ZnIn2O4 (space group Pnma) | HSE06@PBE | calculated VBM–CBM gap: 2.14 eV
KLaZr2Se6 (space group P4/mmm, No. 123), at p = 6 GPa | DFT-PBEsol | volume strain εV: -7.532 %
InGa3Al2N6 (space group P-4m2, No. 115), biaxially strained by -2.25% in the (110) plane | PET-OMat-S (machine-learned potential) | E(ε) − E(0): 9.898 meV atom⁻¹ | direction-averaged in-plane stress σip (positive for tension): -6.014 GPa
Zn4GeSiO8 (space group I-4, No. 82) | DFT-PBEsol | formation energy per atom: -1.86 eV atom⁻¹
Ba2CoS2Br2 (space group I4/mmm, No. 139), ferromagnetic order | WC | near-Fermi-level density of states (DOS, window half-width ≈ 0.4 eV): 0.599 states/eV per atom | spin polarisation near the Fermi level: -80.92 % | maximum local spin moment: 1.861 μB
GeS, sheet, cell parameters taken from GeSe | PBE0@PBE | ionization potential (IP): 6.11 eV
SiGe (space group P63/mmc, No. 194) | PET-OMat-S (machine-learned potential) | volume: 18.4 Å^3/atom
AuAlS2 (space group P-3m1, No. 164) | LAK (remark: doubtful) | hole effective mass mh* harmonically averaged over directions: 0.637 m0
shandite-type Ni3Tl2S2, biaxially strained by -1.5% in the (10-10) plane | DFT-PBEsol | near-Fermi-level density of states (DOS, window half-width ≈ 0.2 eV): 0.582 states/eV per atom | E(ε) − E(0): 2.728 meV atom⁻¹ | direction-averaged in-plane stress σip (positive for tension): -1.773 GPa
Ge5S8Se2 (space group P-3m1, No. 164) | PBE+D3(BJ) | near-Fermi-level density of states (DOS, window half-width ≈ 0.4 eV): 0.135 states/eV per atom
CdSnSbBi (space group R3m, No. 160), biaxially strained by +0.75% in the (0001) plane | DFT-PBEsol | near-Fermi-level density of states (DOS, window half-width ≈ 0.2 eV): 0.181 states/eV per atom | E(ε) − E(0): 0.931 meV atom⁻¹ | direction-averaged in-plane stress σip (positive for tension): 0.615 GPa
Nb2AsP (space group Cm, No. 8), ε_[100] = +2%, uniaxial | DFT-PBE | d_max from Nb to its first coordination shell: 2.658 angstrom | mean transverse normal strain: -0.520 %
beta-Sn3N4, biaxially strained by +1% in the (0001) plane | PET-MAD-S 1.6 (machine-learned potential) | E(ε) − E(0): 2.267 meV atom⁻¹ | direction-averaged in-plane stress σip (positive for tension): 2.157 GPa
Ni | DFT (LDA) | near-Fermi-level density of states (DOS, window half-width ≈ 0.2 eV): 1.620 states/eV per atom | Fermi velocity averaged over the Fermi surface: 2.924 10⁵ m/s | spin polarisation near the Fermi level: -79.46 % | maximum local spin moment: 0.645 μB; vs lab value: ordered moment 0.6 μB (for Ni, reduced to saturation at 0 K)
Nb2WMo (space group Pmm2, No. 25), +2% biaxial strain parallel to (001), zero out-of-plane strain | DFT-PBE | calculated VBM–CBM gap: 0.00 eV
CdPbAsCl (space group P3m1) | rev-vdW-DF2 | volume: 27.5 Å^3/atom
Ta3Si5 (space group P4/mmm), on the lattice of Ta3Ge5 | DFT-PBEsol | calculated VBM–CBM gap: 0.00 eV
MgInAlO4 (space group R3m, No. 160), at p = 6 GPa | DFT-PBEsol | volume strain εV: -3.291 %
Mg2ZrTiO6 (space group P4/mmm, No. 123) | rSCAN (remark: doubtful: it includes the strain energy of another functional's geometry) | formation energy per atom: -2.76 eV atom⁻¹
B1 YN, ε_[110] = -1.6%, uniaxial | DFT-PBEsol | E(ε) − E(0): 3.750 meV atom⁻¹ | tension-positive uniaxial stress: -5.059 GPa
WHfC2 (space group R-3m, No. 166) | DFT-PBEsol | near-Fermi-level density of states (DOS, window half-width ≈ 0.2 eV): 0.275 states/eV per atom | Fermi velocity averaged over the Fermi surface: 6.250 10⁵ m/s
B2NSb (space group Amm2, No. 38), cell parameters taken from B2NAs | r²SCAN+D3(BJ) | near-Fermi-level density of states (DOS, window half-width ≈ 0.4 eV): 0.174 states/eV per atom
VNbO4 (space group I-4m2) | DFT (LDA) | near-Fermi-level density of states (DOS, window half-width ≈ 0.2 eV): 0.614 states/eV per atom | spin polarisation near the Fermi level: 89.52 % | maximum local spin moment: 1.308 μB
W2ReS6O3 (space group Cmmm) | DFT-PBE | near-Fermi-level density of states (DOS, window half-width ≈ 0.4 eV): 0.362 states/eV per atom
MnWCoNi (space group Fmmm, No. 69), biaxially strained by -1.5% in the (001) plane | DFT (LDA) | d_max from W to its first coordination shell: 2.776 angstrom | relative change in the (001) interplanar spacing: 1.183 %
Pb2BiTaS6 (space group C2/m, No. 12) | RPBE | formation energy per atom: -0.61 eV atom⁻¹
Cr8Fe15C6 (space group Fm-3m, No. 225) | DFT-PBE | formation energy per atom: -0.01 eV atom⁻¹
Sn2ZrTiO6 (space group Amm2, No. 38) | DFT (LDA) (remark: doubtful: it includes the strain energy of another functional's geometry) | formation energy per atom: -2.65 eV atom⁻¹
In5AlN6 (space group P31m, No. 157) | DFT (r2SCAN) | volume: 14.6 Å^3/atom
TaVSe5 (space group Pm, No. 6) | DFT-PBE | ρ_calc: 4.300 g/cm^3 | average nearest-neighbour interatomic distance: 2.314 angstrom | lattice parameter along the a axis: 7.358 angstrom | b-axis lattice constant: 3.919 angstrom | c lattice constant: 9.057 angstrom | β angle of the conventional unit cell: 112.1 deg
Si3NbC4 (space group Cmmm) | r²SCAN+rVV10 | near-Fermi-level density of states (DOS, window half-width ≈ 0.2 eV): 0.191 states/eV per atom
greenockite (CdS) | PBE+D3 | calculated lowest direct bandgap: 1.375 eV; vs lab value: band gap 2.42 eV